{"compound": "OsSe₂ (osmium diselenide)", "space_group": "Pnnm", "method": "PET-OMat-S+D3(BJ) (machine-learned potential)", "average lattice thermal conductivity at 300 K [W/mK]": 31.14, "average lattice thermal conductivity of the isotopically pure crystal at 300 K [W/mK]": 33.60}
{"compound": "Sn₃SiC₄", "space_group": "P4̄3m", "method": "PBEsol", "D_calc [g/cm3]": 6.261, "nearest-neighbor distance averaged over all atoms [Å]": 2.018, "length of lattice vector a [Å]": 4.858, "average distance between Si and its 4 nearest neighbours [Å]": 1.928, "average distance between Sn and its 4 nearest neighbours [Å]": 2.168}
{"compound": "galena (PbS)", "space_group": "Fm-3m", "method": "r2SCAN", "cell volume per atom [A^3/atom]": 26.7, "experiment": "volume = 26.15 Å³/atom (diffraction)"}
{"compound": "Cu2AgSn", "space_group": "P-6m2", "method": "PET-OMat-S (machine-learned potential)", "C44 [GPa]": 26.50, "Poisson's ratio (Voigt–Reuss–Hill average)": 0.420}
{"compound": "α-quartz silicon dioxide", "space_group": "P3₁21", "system": "ε_biax = +1.5% in the (0001) plane", "method": "PBEsol", "cell volume per atom [A^3/atom]": 13.3, "experiment": "unstrained SiO2 (P3221): volume = 13.03 Å³/atom (diffraction)"}
{"compound": "antifluorite potassium telluride", "system": "ε_biax = -2% in the (001) plane", "method": "PBE", "E_strain [meV/atom]": 3.124, "average in-plane normal stress (+ tensile, − compressive) [GPa]": -0.555}
{"compound": "InAl2P3", "space_group": "I-4m2", "method": "LDA", "hole eff. mass (directional harmonic avg.) [m0]": 0.281}
{"compound": "wurtzite zinc(II) selenide", "system": "external pressure of 0.5 GPa", "method": "PET-OMat-S (machine-learned potential)", "cell volume per atom [A^3/atom]": 23.4, "experiment": "ZnSe (P63mc) at ambient pressure: volume = 22.39 Å³/atom (diffraction)"}
{"compound": "Zn2STe", "space_group": "R3m", "method": "PBEsol", "bulk modulus K [GPa]": 61}
{"compound": "K2NiF4-type barium orthostannate", "method": "rigid-ion Morse (force field)", "cell volume per atom [A^3/atom]": 16.4, "experiment": "volume = 16.17 Å³/atom (diffraction)"}
{"compound": "Ir₂TaTi", "space_group": "P4/mmm", "method": "PET-OMat-S (machine-learned potential)", "formation energy from the elements [eV/atom]": -0.73}
{"compound": "MgGeN2", "space_group": "P3m1", "system": "+0.75% biaxial strain in the (0001) plane", "method": "r2SCAN+D3(BJ)", "cell volume per atom [A^3/atom]": 12.0}